hexagonal Laves phase Be2V: calculated and measured properties

### Lattice constant a
| source | value | notes |
|---|---|---|
| PBEsol | 4.337 Å | calculated |
| r2SCAN | 4.356 Å | calculated |
| experiment | 4.399 Å | hexagonal |
| experiment | 4.394 Å | - |
| experiment | 4.39 Å | MgZn2 type (C14) |

### Lattice constant c
| source | value | notes |
|---|---|---|
| r2SCAN | 7.03 Å | calculated |
| PBEsol | 6.989 Å | calculated |
| experiment | 7.144 Å | - |

### Density
| source | value | notes |
|---|---|---|
| PBE | 3.94 g/cm³ | calculated |
| BEEF-vdW | 3.93 g/cm³ | calculated |
| r2SCAN | 3.94 g/cm³ | calculated |
| PBEsol | 4.024 g/cm³ | calculated |
| experiment | 3.8 g/cm³ | - |